post-perovskite MgGeO3, Co dopant on a Ge site, 1 in 6 by SOGGA11 (remark: doubtful) => computed widest gap near the Fermi level 1.017 eV; vs experimental value: undoped MgGeO3 (Pbca): optical gap 5.68 eV (polycrystal, 295 K, diffuse reflectance)
PbRbSbCl6 (space group P312), neutral H interstitial, 27-atom cell by HSE06 (remark: doubtful) => computed widest gap near the Fermi level 1.923 eV
TaCl3Br (space group Immm), neutral Br vacancy, 30-atom cell by HSE06+D3(BJ) => computed widest gap near the Fermi level 1.216 eV, computed gap between filled and empty levels 1.130 eV, net spin moment of the cell 1 μB, largest spin moment on one atom 0.195 μB
ScGaAlN3 (space group Cmc21), neutral Ga-on-Sc antisite, 24-atom cell by B3LYP => computed widest gap near the Fermi level 4.438 eV, computed gap between filled and empty levels 4.438 eV
Mo2WS3Se3 (space group P3m1) by r²SCAN+D3(BJ) => computed widest gap near the Fermi level 0.868 eV, computed gap between filled and empty levels 0.868 eV
chalcopyrite AlAgS2, Fe dopant on an Ag site, 1 in 8 by HISS (remark: doubtful) => computed widest gap near the Fermi level 2.071 eV; vs experimental value: undoped AlAgS2 (I-42d): band gap 3.13 eV (single crystal, room-temperature gap)
NbScMg2O6 (space group R3) by MS0 => computed widest gap near the Fermi level 4.350 eV, computed gap between filled and empty levels 4.350 eV
ordered Sn0.0625Ge0.0625Si0.875 (space group F-43m) by HSE06 => computed widest gap near the Fermi level 0.774 eV, computed gap between filled and empty levels 0.774 eV
Ru2LaBa3O9 (space group P63/mmc), neutral O self-interstitial, 30-atom cell by HSE06 => computed widest gap near the Fermi level 1.052 eV, computed gap between filled and empty levels 1.052 eV, net spin moment of the cell 8 μB, largest spin moment on one atom 1.591 μB
Ba2SH2 (space group P-3m1), Se dopant on a S site, 1 in 6 by HSE06 => computed widest gap near the Fermi level 3.033 eV, computed gap between filled and empty levels 3.033 eV
orthorhombic BeSiN2 (space group Pna21), Ge substituting for Be, 1 in 8 by GW (G₀W₀@r²SCAN) (remark: doubtful) => computed widest gap near the Fermi level 2.775 eV
Ru2Ge3 (space group P-4c2), S dopant on a Ge site (5-fold site), 1 in 24 by r2SCAN => computed widest gap near the Fermi level 0.601 eV, computed gap between filled and empty levels 0.000 eV; vs experimental value: undoped Ru2Ge3 (tetragonal high-temperature phase, P-4c2): band gap 0.34 eV (high-temperature phase, gap derived from resistivity, resistivity vs temperature)